Calculated properties

CdSn2O5 [Cmcm] (-1.5% biaxial strain in the (001) plane) was studied in PET-OMat-S (machine-learned potential), where its volume equals 14.5 Å³ per atom.

o-HfO2 [Pca2_1] (-0.8% uniaxial strain along [010]) was studied in DFT (PBE), where its volume equals 11.2 Å³ per atom. Experiment gives unstrained HfO2 (P21/c) a volume of 11.53 Å³/atom (diffraction).

GaAl3O6 [R3] (+1.5% biaxial strain in the (0001) plane) was studied in DFT (r2SCAN), where its volume equals 9.0 Å³ per atom.

BiSbNb2Cl16 [C2] (+1% uniaxial strain along [010]) was studied in PET-OMat-S+D3(BJ) (machine-learned potential), where its volume equals 29.0 Å³ per atom.

Within DFT (r2SCAN), InAgO [P4/mmm] is found to have a volume of 17.4 Å³ per atom.

CeCu2SiGe [I4mm] (-1.6% biaxial strain in the (100) plane) was studied in PET-OMat-S (machine-learned potential), where its volume equals 16.6 Å³ per atom.

Within PET-OMat-S (machine-learned potential), KZn2BO3Cl2 [R32] (-0.8% biaxial strain in the (0001) plane) is found to have a volume of 21.5 Å³ per atom.

Within r2SCAN+D3(BJ), TiPtS4 [P2/m] is found to have a volume of 19.1 Å³ per atom.

PdAu7 [Cmmm] (-2% uniaxial strain along [100]) was studied in EAM (force field), where its volume equals 16.6 Å³ per atom.

CdCl2 [Ibam] was studied in MACE-MPA-0+D3(BJ) (machine-learned potential), where its volume equals 27.8 Å³ per atom. In the lab, CdCl2 (R-3m) shows a volume of 24.94 Å³/atom (diffraction).

γ-HAlO2 [Cmc2_1] was studied in PBE+D3(BJ), where its volume equals 8.0 Å³ per atom. In the lab, it shows a volume of 8.16 Å³/atom (diffraction).

Within r2SCAN+rVV10, W2Pt [Fm-3m] is found to have a volume of 18.4 Å³ per atom.

Within DFT (PBE), rock-salt HfC [Fm-3m] is found to have a volume of 12.5 Å³ per atom.

TiSiC2 [R3m] (-0.8% uniaxial strain along [0001]) was studied in DFT (PBEsol), where its volume equals 11.5 Å³ per atom.

PbSc2B2O7 [R32] was studied in DFT (PBEsol), where its volume equals 16.6 Å³ per atom.

Within DFT (PBEsol), Si3CGe2 [P3m1] is found to have a volume of 17.3 Å³ per atom.